Calculated properties

[r²SCAN] Ca4AuCu3 (Pmm2): cell parameter a = 4.134 Å, lattice parameter b = 4.329 Å, lattice constant c = 10.80 Å, ρ = 4.708 g/cm^3, average nearest-neighbor distance = 2.785 Å
[PBEsol0] ZrSiS4 (I4_1/amd), at 4 GPa: theoretical smallest valence-to-conduction band gap at the same k-point = 3.457 eV
[PBEsol] Hf2N2O (C2/m): reciprocal of the direction-averaged inverse hole effective mass = 0.874 m_e
[SOGGA] NaPtTl2F6 (I4/mmm): V/N = 16 Å³/atom
[MACE-MPA-0+D3(BJ) (machine-learned potential)] PbH3Br (Cmc2_1) (remark: doubtful: it relaxed to a cell whose proportions differ from the given one's by over 8%): shear modulus (VRH average) = 3.10 GPa, VRH Young's modulus = 7.58 GPa, Poisson's ratio (Hill) = 0.224
[PBEsol] FeTi2S4 (Fd-3m): cell parameter a = 9.862 Å, ρ = 3.876 g/cm^3, average nearest-neighbor distance = 2.258 Å, shortest Fe–neighbor distance in the first coordination shell = 2.187 Å, maximum first-shell bond length around iron = 2.188 Å; vs observed: FeTi2S4 (heideite, C2/m): density 3.95 g/cm³
[MACE-MPA-0 (machine-learned potential)] ordered Cd0.25Zn0.75Se0.75Te0.25 (R3m): shear modulus (VRH average) = 19.93 GPa, VRH Young's modulus = 52.57 GPa, elastic modulus C11 = 79.54 GPa, elastic modulus C12 = 34.08 GPa, elastic modulus C13 = 29.36 GPa, elastic modulus C33 = 90.88 GPa
[PBEsol] Cu2RhAl3 (P4/mmm): E_form = -0.5 eV per atom
[LDA] Fe4PtPd (F-43m): magnetic moment = 1.6 μB per atom
[r2SCAN+SOC] La6As3PSe2 (C2/m): mean density of states in a window of roughly ±0.4 eV centred on E_F = 0.316 states/eV per atom
[rVV10] C46H44N6O2 (P-1) (remark: doubtful): conduction-band effective mass = 1.09 m_e
[r²SCAN] PtCo4Ni3 (Pmm2), -2% biaxial strain in the (010) plane: magnetic moment = 1.2 μB per atom
[LDA] MoCrIr6 (P4/mmm), -4.5% uniaxial strain along [100]: mean density of states in a window of roughly ±0.2 eV centred on E_F = 0.690 states/eV per atom, spin polarisation of the electronic states near the Fermi level = 35.97 %, highest spin magnetic moment among all atomic sites = 1.853 μB
[HSE03+SOC] Nb3W5 (Im-3m): V/N = 16 Å³/atom
[evGW0@r2SCAN] wolframite-type nickel(II) molybdate, -1% biaxial strain in the (001) plane: theoretical energy band gap = 3.1 eV; vs observed: unstrained NiMoO4 (P2/c): band gap 1.7 eV (polycrystal, 295 K, optical reflectance edge)
[GLLB-SC] spinel ZnGa2O4 (Fd-3m), +1.6% uniaxial strain along [001], other dimensions held (remark: doubtful): reciprocal of the direction-averaged inverse hole effective mass = 1.626 m_e
[r²SCAN] ruthenia (P4_2/mnm): V/N = 10 Å³/atom; vs observed: volume 10.45 Å³/atom (diffraction)
[HSE06] CoGa2SSe3 (P1) (remark: not the ground state): E_form = -0.8 eV per atom
[r²SCAN] ordered K0.5Na0.5Sr0.5Ca0.5I3 (R3): conduction-band effective mass = 0.32 m_e
[PET-OMat-S (machine-learned potential)] In2Au4SbBi (Fmmm) (remark: doubtful: it relaxed to a cell whose proportions differ from the given one's by over 8%): V/N = 25 Å³/atom
[rev-vdW-DF2] NbCdI4 (C2/m), +2.25% shear strain between [001] and [010]: mean density of states in a window of roughly ±0.2 eV centred on E_F = 0.711 states/eV per atom, strain energy = 0.913 meV per atom, shear stress τ = 0.387 GPa
[r2SCAN+D3(BJ)] Eu4PdCuZn2 (P-6m2) (remark: doubtful): mean density of states in a window of roughly ±0.2 eV centred on E_F = 0.889 states/eV per atom
[PBEsol] TiCrP (P-62m): E_form = -1.1 eV per atom
[r²SCAN] Mg2PbH6 (P-31m): V/N = 13 Å³/atom